Computed values

[DFT-LDA] Bi₇As₃ in Cm, -3% (010) biaxial strain (remark: doubtful): density of states within about 0.2 eV of the Fermi level = 0.164 states/eV per atom
[WC] ordered IrGe₀.₅Si₀.₅ in P4/mmm: density of states within about 0.2 eV of the Fermi level = 0.484 states/eV per atom, mean Fermi velocity = 5.973 10⁵ m/s
[rSCAN] orthorhombic SnAg₃, +1.6% (010) biaxial strain: density of states within about 0.2 eV of the Fermi level = 0.273 states/eV per atom
[revPBE+D3(BJ)] CdAu₃ in P6₃/mmc (remark: doubtful): density of states within about 0.2 eV of the Fermi level = 0.231 states/eV per atom
[DFT (PBE)] CuAuNb₂Sc₂ in Cm (remark: doubtful: the average over energy may be far from the value at the Fermi level itself, and can even change the other way): density of states within about 0.2 eV of the Fermi level = 0.637 states/eV per atom
[DFT (PBEsol)] Zr2W3N5 in R-3m: density of states within about 0.2 eV of the Fermi level = 0.497 states/eV per atom
[DFT (PBEsol)] rock-salt hafnium carbide: density of states within about 0.2 eV of the Fermi level = 0.144 states/eV per atom, shear modulus (Hill average) = 193.5 GPa, Young's modulus (Hill average) = 463.4 GPa, elastic constant C11 = 547.1 GPa, elastic constant C12 = 109.3 GPa, elastic constant C44 = 178.2 GPa [lab value: shear modulus = 193 GPa (B1 NaCl), Young's modulus = 424.4 GPa (298 K, density 11.94 g/cm3), C11 = 500 GPa, C12 = 114 GPa (B1 NaCl, 298 K), C44 = 180 GPa (B1 NaCl, 298 K)]
[PBE+D3] Al₄Ba in I4/mmm, +4.5% biaxial (001) strain at constant perpendicular cell length: density of states within about 0.2 eV of the Fermi level = 0.316 states/eV per atom, energy relative to the unstrained cell = 30.44 meV/atom, mean in-plane stress, positive in tension = 4.120 GPa